{"formula": "vacancy-ordered double perovskite cesium hexabromostannate", "xc": "PBE", "cell volume per atom [A^3/atom]": 39.6}
{"formula": "alpha-tellurium dioxide", "sg": "#92", "xc": "rVV10", "formation enthalpy [eV per atom]": -1.14, "experiment": "formation enthalpy -77.69 kcal/mol (298 K)"}
{"formula": "W5Si3-type Cr5Si3", "xc": "PBEsol", "Cr spin moment [μB]": 0.00, "Si spin moment [μB]": 0.00}
{"formula": "Ti2AlN", "sg": "P63/mmc", "xc": "r2SCAN+rVV10", "cell volume per atom [A^3/atom]": 13.0}
{"formula": "beta-gallium(II) sulfide", "case": "using the r2SCAN-rVV10 relaxed structure", "xc": "evGW0", "calculated min. direct gap [eV]": 3.28, "experiment": "smallest direct gap 2.92 eV (modulated reflectance at room temperature)"}
{"formula": "tetragonal LuAg2", "sg": "#139", "xc": "r2SCAN", "formation enthalpy [eV per atom]": -0.31}
{"formula": "SrCrO4", "sg": "P21/c", "case": "on the r2SCAN structure", "xc": "PBE0", "calculated min. direct gap [eV]": 5.08}
{"formula": "cubic PrFe4P12", "sg": "#204", "xc": "r2SCAN+D4", "cell volume per atom [A^3/atom]": 13.8, "experiment": "volume 14.03 Å³/atom (diffraction)"}
{"formula": "orthorhombic PbCuAsS3", "sg": "#31", "xc": "revPBE", "formation enthalpy [eV per atom]": -0.28}
{"formula": "hexagonal diiron phosphide (Fe2P)", "sg": "#189", "xc": "MS2", "cell volume per atom [A^3/atom]": 10.8, "experiment": "volume 10.77 Å³/atom (diffraction)"}
{"formula": "CsTmZnTe3", "sg": "Cmcm", "xc": "revTPSS", "unit-cell parameter a [Å]": 4.344, "lattice constant b [Å]": 17.195, "unit cell dimension c [Å]": 11.477, "experiment": "a = 4.347, b = 16.712, c = 11.516 Å (153 K, diffraction, on the paper's own axes)"}
{"formula": "tetragonal cadmium telluromolybdate (CdMoTeO6)", "sg": "#113", "xc": "BEEF-vdW", "cell volume per atom [A^3/atom]": 15.4, "experiment": "volume 14.07 Å³/atom (293 K, diffraction)"}
{"formula": "cubic potassium fluoride (KF)", "sg": "#225", "xc": "B3LYP", "optical dielectric constant": 1.87, "experiment": "electronic permittivity 1.85 (square of refractive index)"}
{"formula": "tetragonal strontium copper oxychloride (Sr2CuO2Cl2)", "sg": "#139", "xc": "B3LYP", "optical dielectric constant": 3.80, "experiment": "electronic permittivity 3.8 (quoted experimental value)"}
{"formula": "Ba3MgNb2O9", "sg": "P-3m1", "xc": "HSE06+D3", "formation enthalpy [eV per atom]": -3.13}
{"formula": "KAl3(SO4)2(OH)6", "sg": "R-3m", "xc": "vdW-DF2", "bulk modulus B [GPa]": 61}